Computed values

formula & space group & system & method & result & lab value \\
\hline
8H-carborundum & - & -0.8% biaxial strain parallel to (11$\bar{2}$0) & GFN1-xTB (tight binding) & volume 11 Å³/atom & unstrained SiC (8-layer polytype, P63mc): volume = 10.34 Å³/atom (diffraction) \\
Sn$_{4}$CGe$_{3}$ & P3m1 & [0001], [1$\bar{1}$00] shear strain component = +3.6% & r2SCAN & density of states within about 0.2 eV of the Fermi level 0.229 states/eV per atom; energy relative to the unstrained cell 2.778 meV/atom; shear stress 1.033 GPa & - \\
Co$_{4}$Si$_{5}$ (cobalt silicide) & I4/mmm & - & PBEsol+DMFT & largest lasting moment of a d shell in the paramagnet 0.088 μB; largest instantaneous moment of a d shell 1.330 μB; mass enhancement of the quasiparticles 1.262 & - \\
L12 MnPt$_{3}$ & - & - & revTPSS & formation energy -0.4 eV/atom & - \\